DFT results

LDA predicts that MgNi2Sb (Fm-3m) has a shear modulus of elasticity of 49 GPa and a modulus of elasticity in tension of 132 GPa. DD-r2SCANH with spin-orbit coupling gives indium vanadate-I a computed bandgap energy of 5.69 eV. r²SCAN gives a (112)-oriented surface of rubidium aluminate (RbAlO2) (I-42d) a surface formation energy of 1.25 J/m2. r2SCAN+rVV10 gives Ba2ZnS3 (Pnma) an enthalpy of formation of -1.98 eV atom⁻¹. r²SCAN gives the Fe8Al (3-2-12) surface (R-3) a surface formation energy of 2.62 J/m2. G₀W₀@r2SCAN (with r2SCAN's spin-orbit coupling added) gives Rb3PSe4 (I-43m) a computed smallest direct gap from G0W0 with spin-orbit coupling of 3.70 eV and a lowest direct bandgap relative to the fundamental bandgap (one-shot GW with spin-orbit interaction) of 0.00 eV. HSE06+D3 gives ZnWN2 (P63/mmc) a net magnetization of 0.00 μB/atom. r²SCAN gives NiRhGa (P-3m1) a net magnetization of 0.00 μB/atom. r²SCAN predicts that a neutral missing Pt atom in Li6Pt2Sn (R-3m) has a change in net magnetic moment per vacancy of 0.00 Bohr magnetons. r²SCAN gives Tl2HfTe3 (P21/m) a net magnetization of 0.00 μB/atom. r²SCAN gives the (01-1) surface of AgZn3InS5 (P1) a surface formation energy of 0.45 J/m2. r²SCAN gives the Sr3Cu4Ge4 (013) surface (Immm) a surface formation energy of 0.74 J/m2. RPBE gives the FeC3O3S (001) surface (P-1) an adsorption energy of atomic hydrogen at the GGA-RPBE level of 0.58 eV. the study of adsorption in HSE06+D4 (starting from r2SCAN's structures) predicts that the (112) surface of LaRh2Al2 (P4/nmm) has an adsorption energy of hydrogen from HSE06 with the D4 dispersion correction of -1.02 eV, an adsorption energy of sulfur from HSE06 with the D4 dispersion correction of -2.47 eV and a HSE06-D4 adsorption energy of H relative to that of S of 1.44 eV. a hybrid's calculation of manganese's light (HSE06 ΔSCF on r2SCAN+U's structure, scaled to measurement) gives Mg4TeSe3 (Pmn21) (ion: Mn2+, site: Mg) an emission energy Eem of Mn²⁺ of 2.166 eV. HSE predicts that BaB4S7 (Pmn21) has a computed direct band gap of 3.78 eV and a bandgap calculated with spin–orbit coupling (SOC) of 3.76 eV.